[PBEsol] IrNb3 [No. 223], at the lattice parameters of Nb3Au: density of states within about 0.2 eV of the Fermi energy = 0.660 states/eV per atom
[PBEsol] ScGaN2 [P3m1]: stiffness matrix element C13 = 119.6 GPa, stiffness matrix element C33 = 192.8 GPa, stiffness matrix element C44 = 54.17 GPa, Hill-averaged Poisson ratio = 0.336, speed of sound (longitudinal, polycrystalline) = 7.111 km s⁻¹, transverse wave speed c_T in a polycrystalline solid = 3.537 km s⁻¹
[PBEsol] CLu3Pb [No. 221]: density of states within about 0.2 eV of the Fermi energy = 0.420 states/eV per atom, G_VRH = 70.03 GPa, Young's modulus (Voigt–Reuss–Hill average) = 167.4 GPa, stiffness matrix element C11 = 201.9 GPa, stiffness matrix element C12 = 36.26 GPa, stiffness matrix element C44 = 62.61 GPa
[PBEsol] smithsonite (CO3Zn), 5 GPa: a = 4.624 Å, lattice parameter c = 14.57 Å, density ρ = 4.630 g/cm3, average nearest-neighbor distance = 1.445 Å, minimum first-shell coordination distance d_min of Zn = 2.075 Å, longest Zn–neighbour distance in the first coordination sphere = 2.075 Å; vs measured: CO3Zn (smithsonite, R-3c) at ambient pressure: a = 4.653 Å, density 4.3 g/cm³ (single crystal, specific gravity)
[PBEsol] Ca2N [No. 166], biaxially strained by +1.5% in the (0001) plane: density of states within about 0.2 eV of the Fermi energy = 0.313 states/eV per atom, ⟨v_F⟩ = 4.459 10⁵ m/s, intraband plasma frequency ω_p (isotropic average) = 2.639 eV, basal-plane Drude plasma energy ħω_p = 3.165 eV, Drude plasma energy ħω_p along the c axis = 0.929 eV, mean ρ_0 × λ over crystal directions = 31.86 10⁻¹⁶ Ω m²; vs measured: unstrained Ca2N (R-3m): plasma energy 2.78 eV (Drude-Lorentz fit to reflectivity)
[PBE] marcasite-type As2Os: hole effective mass m_h* harmonically averaged over directions = 1.115 m_0
[PET-OMAD-S (machine-learned potential)] CaP2Pd2 [No. 69]: G_VRH = 51.92 GPa, Young's modulus (Voigt–Reuss–Hill average) = 136.1 GPa, highest phonon frequency at q = 0 for the cell used in the calculation = 451.3 1/cm, Hill-averaged Poisson ratio = 0.310, speed of sound (longitudinal, polycrystalline) = 5.422 km s⁻¹, transverse wave speed c_T in a polycrystalline solid = 2.843 km s⁻¹
[PBEsol+D3(BJ)] Ag2AuGe [No. 216] (remark: doubtful: it includes the strain energy of another functional's geometry): heat of formation = 0.04 eV per atom
[PET-MAD-S 1.6 (machine-learned potential)] rutile O2Sn, uniaxially strained by +0.5% along [001]: volume per atom = 12.1 Å³/atom; vs measured: unstrained O2Sn (P42/mnm): volume 11.92 Å³/atom (diffraction)
[PBE+D3(BJ)] Al2AsSb [P-4m2], -0.75% biaxial strain in the (001) plane: electron effective mass = 0.14 m_0
[HSE06] GaBP2 [P-4m2], on the lattice of GaBAs2: theoretical band gap = 1.44 eV
[SCAN] AlGaSb2 [No. 115], 2 GPa: theoretical band gap = 0.64 eV